First-principles data

MgLu2Al (Fm-3m) / PBEsol / density of states within about 0.2 eV of the Fermi level: 0.548 states/eV per atom / mean Fermi velocity: 4.384 10⁵ m/s / shear modulus (Hill average): 39.64 GPa / Young's modulus (Hill average): 98.25 GPa / elastic constant C11: 84.81 GPa / elastic constant C12: 51.78 GPa
NiPS3 (nickel hexathiohypodiphosphate), nanosheet / LDA (remark: not the ground state) / density of states within about 0.2 eV of the Fermi level: 0.693 states/eV per atom / largest spin moment on one atom: 0.000 μB
Pb2MgMoO6 (I4/m), -2% biaxial strain in the (001) plane / PBE / strain normal to the (001) plane: 2.248 %
Hf9Zr (P-6m2) / PET-MAD-S 1.6 (machine-learned potential) / volume: 23 Å³/atom
CrCo2Al (Fm-3m), +2.4% biaxial strain in the (001) plane, other dimensions held / PBEsol / mean distance to the nearest neighbour: 2.480 Å / shortest distance from Co to its first shell of neighbours: 2.480 Å / longest distance from Co to its first shell of neighbours: 2.480 Å
Bi2S3 (bismuth sulphide), nanosheet, +1.5% uniaxial strain along a shortest lattice vector / PBE+D3 / ionization energy: 6.5 eV
NaBa2LaTi4O12 (P4/mmm) / PBE (remark: doubtful) / mean electron effective mass: 0.62 m_e
zinc-blende CdSe (F-43m), -0.5% uniaxial strain along [110] / rVV10 / volume: 30 Å³/atom; vs measured: unstrained CdSe (P63mc): volume = 28.05 Å³/atom (diffraction)
WO2 (tungsten(IV) oxide), nanosheet / PBE0@PBE / ionization energy: 7.1 eV
Hg2STe (P3m1), +0.5% biaxial strain in the (0001) plane / PET-OMat-S (machine-learned potential) / energy relative to the unstrained cell: 0.331 meV/atom / mean in-plane stress, positive in tension: 0.321 GPa
ilmenite-type MnSnO3 (R-3), at 12 GPa / PBEsol+U / largest spin moment on one atom: 4.602 μB
Ta3Mo3C2N (P3) / LDA / computed band gap: 0.0 eV
Hg4PbSiP4 (Amm2) / PBEsol (remark: doubtful: the cell's symmetry or starting geometry may have kept it from a lower structure) / volume: 23 Å³/atom
MgCd2S3 (Pmn21) / PBEsol / volume: 24 Å³/atom
Ru (Fm-3m) / PBEsol (remark: doubtful) / volume: 13 Å³/atom; vs measured: Ru (P63/mmc): volume = 13.57 Å³/atom (diffraction)
Mn2GaAl2Ge (P4mm), -1.6% biaxial strain in the (001) plane / PBE / lattice constant a: 3.811 Å / lattice constant c: 6.080 Å / density: 5.758 g/cm³ / mean distance to the nearest neighbour: 2.561 Å / shortest distance from Ga to its first shell of neighbours: 2.567 Å / longest distance from Ga to its first shell of neighbours: 2.696 Å
ScNbC2 (R-3m), +1% biaxial strain in the (0001) plane / PBE / strain normal to the (0001) plane: -0.580 %
LaYO3 (P3m1), +2.4% biaxial strain in the (0001) plane / TPSS / mean electron effective mass: 0.99 m_e
Sc4O3S3 (P2/m) / PBE / lattice constant a: 6.380 Å / lattice constant b: 3.358 Å / lattice constant c: 7.693 Å / density: 3.359 g/cm³ / mean distance to the nearest neighbour: 2.261 Å / β of the conventional cell: 103.7 °
TiWO5 (I4mm), at 3 GPa / PW91 / computed smallest direct gap: 0.808 eV
Mo3WS8 (Imm2), -1% biaxial strain in the (010) plane / optB88-vdW / volume: 18 Å³/atom
In2GaAlAs4 (R3m), -0.75% uniaxial strain along [0001] / LDA / energy relative to the unstrained cell: 0.507 meV/atom / uniaxial stress, positive in tension: -0.837 GPa
Ni (Fm-3m) / EAM (force field) / shear modulus (Hill average): 85.47 GPa / Young's modulus (Hill average): 221.3 GPa / elastic constant C11: 244.4 GPa / elastic constant C12: 147.1 GPa / elastic constant C44: 124.7 GPa / Poisson's ratio (Hill average): 0.295; vs measured: shear modulus = 79 GPa (fcc, commercial purity), Young's modulus = 200 GPa (annealed), C11 = 246.5 GPa (single crystal, 293 K, adiabatic), C12 = 150 GPa (rounded values), C44 = 120.1 GPa (single crystal, 303 K, rectangular parallelepiped resonance), Poisson's ratio = 0.31 (fcc)
Sc2CrFeO6 (R3) / rev-vdW-DF2+U / hole mass (harmonic mean over directions): 2.987 m_e / largest spin moment on one atom: 4.273 μB
Ga3PAs2 (P3m1), on the lattice of In3PAs2 / PBE (remark: doubtful) / shear modulus (Hill average): 27.21 GPa / Young's modulus (Hill average): 53.40 GPa / elastic constant C11: 54.28 GPa / elastic constant C12: 0.68 GPa / elastic constant C13: -3.35 GPa / elastic constant C33: 57.89 GPa
Al2B2N3As (P3m1) / PET-OMat-S (machine-learned potential) / volume: 10 Å³/atom
LuScMn2O6 (P-3m1) / PBE / net magnetic moment: 0.8 μB/atom
In3GaP2As2 (Cm), +4.5% biaxial strain in the (001) plane / PBEsol / lattice constant a: 14.40 Å / lattice constant b: 4.340 Å / lattice constant c: 6.969 Å / density: 4.892 g/cm³ / mean distance to the nearest neighbour: 2.517 Å / shortest distance from P to its first shell of neighbours: 2.394 Å
Pb2SnTiO6 (Fm-3m) / LDA+U / lowest optical phonon at the zone centre (negative if imaginary): -156.1 cm⁻¹
CsLuC2O6 (C2/c), at 20 GPa / PBEsol / density: 6.427 g/cm³ / mean distance to the nearest neighbour: 1.505 Å / shortest distance from O to its first shell of neighbours: 1.261 Å / longest distance from O to its first shell of neighbours: 1.297 Å / change in volume: -26.67 %
Li2TiSiO5 (P4/nmm), +0.75% biaxial strain in the (001) plane / PBEsol / hole mass (harmonic mean over directions): 1.482 m_e / energy relative to the unstrained cell: 0.647 meV/atom / mean in-plane stress, positive in tension: 1.502 GPa
Ba2RuSnO6 (P4/mmm), -1% biaxial strain in the (001) plane / PBEsol / density of states within about 0.2 eV of the Fermi level: 0.407 states/eV per atom / energy relative to the unstrained cell: 3.106 meV/atom / mean in-plane stress, positive in tension: -3.867 GPa